Compound  Space group  System  Functional  Remark  Result  experiment
tetragonal Br₂Xe  I4/mmm  -  SevenNet-0+D3(BJ) (machine-learned potential)  doubtful: it relaxed to a cell whose proportions differ from the given one's by over 8%  lowest optical phonon frequency at Γ (imaginary shown as negative) 65.35 cm⁻¹  -
monoclinic Se₄Te₃  C2/m  under 4.5 GPa pressure  r²SCAN+D3(BJ)  -  V/N 26.3 Å3/atom  -
orthorhombic Al₂GaP₃  Immm  -  DFT (r2SCAN)  -  formation energy -0.25 eV/atom  -
TlSeO2F  P21/m  -  SevenNet-0 (machine-learned potential)  -  V/N 22.4 Å3/atom  -
chalcopyrite AlCuS₂  I4̄2d  -  DD-PBE0  -  calculated minimum direct band gap 3.029 eV; median photon energy hν for optical transitions 7.689 eV  band gap 3.5 eV (chalcopyrite, 298 K)
rhombohedral S₂Zr  R3̄m  -  PBEsol0  -  calculated electronic band gap 2.21 eV  S2Zr (1T octahedral layered, P-3m1): band gap 1.68 eV
tetragonal Al₄IrNi₂Pt  I4mm  +1.5% uniaxial deformation along [110]  hybrid DFT (HSE06)  -  calculated electronic band gap 0.00 eV  -
MgSc2SnO6  R3  -  DFT (r2SCAN)  -  V/N 11.5 Å3/atom  -
Ag3AuO6  P1  -  PBEsol+D3(BJ)  -  direction-averaged hole mass mh (harmonic mean) 2.794 m_0  -
S₃SnTeTi  -  nanosheet, in the unit cell of ZrSnTeS₃  TASK  -  density of states within about 0.2 eV of the Fermi energy 0.187 states/eV per atom  -
cubic double perovskite AlO₆Sr₂Ta  -  ε_biax = +1% in the (110) plane  DFT (PBEsol)  -  average electron effective mass 0.78 m_0  -
tetragonal LaPd₆Zr  P4/mmm  -  WC  -  density of states within about 0.2 eV of the Fermi energy 0.183 states/eV per atom  -